Computed values

Compound	Space group	Case	Method	Remark	Volume [A^3/atom]	experiment
orthorhombic ordered ZrTa0.5Nb0.5Ge	Immm	+1.5% biaxial strain in the (001) plane	HSE	-	19	-
orthorhombic AgPd2V	Fmmm	-	GGA-PBEsol	-	15	-
trigonal ordered W0.75Mo0.25Se0.5Te1.5	P3m1	+2.4% uniaxial strain along [1-100]	rVV10	-	26	-
Cs2Sn2PSb	P3m1	-	HSE	-	38	-
tetragonal Ga2InPAs2	I-4m2	-	HSE	-	24	-
rhombohedral ordered BaGa0.5Al0.5	R3m	+1.5% biaxial strain in the (0001) plane	GGA-PBEsol	-	39	-
Na4H4TeSSe2	Cm	-	PET-OMat-S+D3(BJ) (machine-learned potential)	-	19	-
rhombohedral Al2Ga3N3P2	R3m	-	r²SCAN	-	14	-
CoRu7	Fm-3m	-	HISS	-	13	-
Cd6HgSe3Te4	R3m	-	HSE	-	33	-
RbNa2TaSe4	I-42m	-	N12	-	32	-
FrRbKH3	C2/m	-	PET-MAD-S 1.6 (machine-learned potential)	-	28	-
tetragonal VLaO4	I41/a	-	r²SCAN	-	13	VLaO4 (P21/c): volume = 13.90 Å³/atom (293 K, diffraction)
tetragonal Pt4RuFe3	I4/mmm	-	GGA-PBEsol	not the ground state	14	-
rhombohedral Sb2S2Se	R-3m	at 1.5 GPa	HSE06+D3(BJ)	-	23	-
SbOF	P21	-	HSE06+D3(BJ)	-	16	SbOF (Pnma): volume = 16.62 Å³/atom (diffraction)
monoclinic ScInCu2O4	P2/m	-	PET-OMAD-S (machine-learned potential)	-	13	-
La2ZnTiO6	R-3	-	GGA-PBEsol	-	12	La2ZnTiO6 (P21/c): volume = 12.33 Å³/atom (diffraction)
tetragonal PtVO4	I41md	-	GGA-PBEsol	not the ground state	10	-
orthorhombic Hg2AgBSe2S2	Pmn21	-	HSE	-	22	-
cubic SnIrNb6	Pm-3	-	LDA	-	17	-
monoclinic Sn2Cu	C2/m	-	GGA-PBEsol	-	20	-
ScInN2	P3m1	-1.5% uniaxial strain along [1-100]	GGA-PBEsol	-	15	-
monoclinic Nb2O5	C2/m	-	BLYP	doubtful: a label or description may not fit the structure that was computed	19	volume = 14.64 Å³/atom (diffraction)